First-principles data

When ordered Mg0.4Zn0.6S0.8Te0.2 (No. 160) (+0.75% biaxial strain in the (0001) plane) is calculated with HSE06, the unit-cell parameter a is 4.020 angstrom, the lattice constant c is 49.47 angstrom, the mass density is 3.602 g/cm3, the mean distance to the closest neighbouring atom is 2.409 angstrom, the shortest Te nearest-neighbour distance is 2.668 angstrom and the maximum distance from Te to its first-shell neighbors is 2.773 angstrom.
We ran r²SCAN on AuAlS2 (gold aluminum sulfide) (No. 166) (-1% biaxial strain in the (0001) plane) and found that its unit-cell parameter a is 3.501 angstrom, its lattice constant c is 21.47 angstrom, its mass density is 6.294 g/cm3, its mean distance to the closest neighbouring atom is 2.323 angstrom, its shortest Al nearest-neighbour distance is 2.392 angstrom and its maximum distance from Al to its first-shell neighbors is 2.392 angstrom.
We ran r²SCAN on the Ba-Au-Ga compound BaAu2Ga2 (No. 139) (+0.75% uniaxial strain along [001]) and found that its unit-cell parameter a is 4.566 angstrom, its lattice constant c is 11.16 angstrom, its mass density is 9.577 g/cm3, its mean distance to the closest neighbouring atom is 2.815 angstrom, its shortest Ga nearest-neighbour distance is 2.630 angstrom and its maximum distance from Ga to its first-shell neighbors is 2.630 angstrom.
When ordered Cs0.5Li0.5CuBr2 (No. 23) is calculated with r²SCAN, the unit-cell parameter a is 6.674 angstrom, the cell length b is 8.467 angstrom, the lattice constant c is 9.145 angstrom, the mass density is 3.769 g/cm3, the mean distance to the closest neighbouring atom is 2.478 angstrom and the shortest Li nearest-neighbour distance is 2.553 angstrom.
When ordered In2Se2.5S0.5 (No. 8) (+1.2% uniaxial strain along [010]) is calculated with r2SCAN+D3(BJ), the unit-cell parameter a is 18.86 angstrom, the cell length b is 3.956 angstrom, the lattice constant c is 6.899 angstrom, the mass density is 5.749 g/cm3, the mean distance to the closest neighbouring atom is 2.606 angstrom and the shortest Se nearest-neighbour distance is 2.621 angstrom.
We ran GGA-PBEsol on SrAgBr6 (strontium silver bromide) (No. 2) and found that its unit-cell parameter a is 4.662 angstrom, its cell length b is 7.552 angstrom, its lattice constant c is 7.860 angstrom, its mass density is 4.080 g/cm3, its mean distance to the closest neighbouring atom is 2.611 angstrom and its average nearest-neighbor distance for bromine atoms is 2.542 angstrom.
We ran GGA-PBEsol on TlHHfF6 (P1) (remark: doubtful) and found that its unit-cell parameter a is 5.127 angstrom and its cell length b is 5.555 angstrom.
When LaTeF (C2/m) is calculated with HSE06, the unit-cell parameter a is 7.605 angstrom, the cell length b is 4.394 angstrom, the lattice constant c is 10.63 angstrom, the mass density is 5.498 g/cm3, the mean distance to the closest neighbouring atom is 2.856 angstrom and the average distance from La to its 6 nearest neighbors is 2.856 angstrom.
When CuAlCOCl4 (No. 2) is calculated with r2SCAN+D3(BJ), the unit-cell parameter a is 6.702 angstrom, the cell length b is 6.907 angstrom, the lattice constant c is 8.488 angstrom, the mass density is 2.358 g/cm3, the mean distance to the closest neighbouring atom is 1.847 angstrom and the shortest Cu nearest-neighbour distance is 1.801 angstrom. Measurements on CuAlCOCl4 (P-1) find a = 6.875, b = 7.009, c = 8.736 Å (single crystal, 298 K, single-crystal X-ray diffraction, on the paper's own axes).
We ran r2SCAN+D3(BJ) on 1T-TiS2 (P-3m1) (+1% uniaxial strain along [11-20]) and found that its unit-cell parameter a is 3.407 angstrom, its lattice constant c is 5.687 angstrom, its mass density is 3.234 g/cm3, its mean distance to the closest neighbouring atom is 2.412 angstrom, its shortest Ti nearest-neighbour distance is 2.412 angstrom and its maximum distance from Ti to its first-shell neighbors is 2.422 angstrom. Experimentally, unstrained TiS2 (P-3m1) has a density of 3.22 g/cm³ (293 K). Experimentally, unstrained TiS2 (hexagonal, P-3m1) has a = 3.408, c = 5.7 Å.
When the V-Mn-Ir compound V2MnIr3 (No. 123) is calculated with GGA-PBEsol, the unit-cell parameter a is 3.124 angstrom, the lattice constant c is 8.372 angstrom, the mass density is 14.91 g/cm3, the mean distance to the closest neighbouring atom is 2.590 angstrom and the average distance from Ir to its 14 nearest neighbors is 2.784 angstrom.
We ran r²SCAN on Sr2CuSi (Amm2) and found that its unit-cell parameter a is 4.393 angstrom, its cell length b is 4.848 angstrom, its lattice constant c is 10.56 angstrom, its mass density is 3.938 g/cm3 and its mean distance to the closest neighbouring atom is 2.746 angstrom.